Simulation summary

orthorhombic Cu2MgCl4 (copper magnesium chloride) in Aem2, no. 39 was studied in HSE06, where its computed E_g^dir equals 2.928 eV.

Within TASK, triclinic C4H10Se in P1, no. 1 ((010) biaxial strain, ε_∥ = +1.5%, ε_⊥ = 0) (remark: doubtful) is found to have a CBM effective mass of 1.56 m₀.

Within MN15-L, TiFe3Al2 in P4/mmm (-2.4% biaxial strain in the (001) plane) (remark: doubtful) is found to have a net magnetization of 0.76 μB/atom.

rhombohedral Ge4SO7 in R3, no. 146 was studied in PBEsol, where its formation energy from the elements equals -1.20 eV per atom.

monoclinic CsAlTe2 (cesium aluminum telluride) in C2/c, no. 15 was studied in HSE06, where its average volume per atom equals 42.9 A^3/atom.

C13H6F3I2N in P212121 was studied in rVV10, where its hole effective mass m_h* harmonically averaged over directions equals 1.728 m₀.

monoclinic Pb4S3Te in C2/c, no. 15 was studied in PBEsol (remark: doubtful), where its CBM effective mass equals 0.13 m₀.

Within GW (G0W0@r²SCAN), SnI3 in R-3 is found to have a computed band gap of 3.60 eV.

Within HSE06, trigonal Mo3Co2NiSi3 (molybdenum cobalt nickel silicide) in P3m1, no. 156 is found to have a computed band gap of 0.00 eV.

rhombohedral Pb2AlTaO6 (lead aluminum tantalum oxide) in R-3, no. 148 was studied in HSE06, where its computed E_g^dir equals 4.389 eV.

In experiments on CoTiO3 (R-3), the volume is 10.27 Å³/atom (diffraction). Within MACE-MPA-0 (machine-learned potential), ilmenite CoTiO3 (remark: not the ground state) is found to have an average volume per atom of 10.7 A^3/atom.

Within PBEsol, rhombohedral intermetallic CaCu2Ga in R-3m, no. 166 (in the unit cell of CaCu2Al) is found to have an elastic stiffness coefficient c13 of 16.17 GPa, an elastic stiffness coefficient c33 of 79.10 GPa, an elastic stiffness coefficient c44 of 15.87 GPa, a polycrystalline Poisson's ratio ν (Hill average) of 0.268, a longitudinal wave speed c_L in a polycrystal of 4.397 km/s and a transverse wave speed c_T in a polycrystalline solid of 2.477 km/s.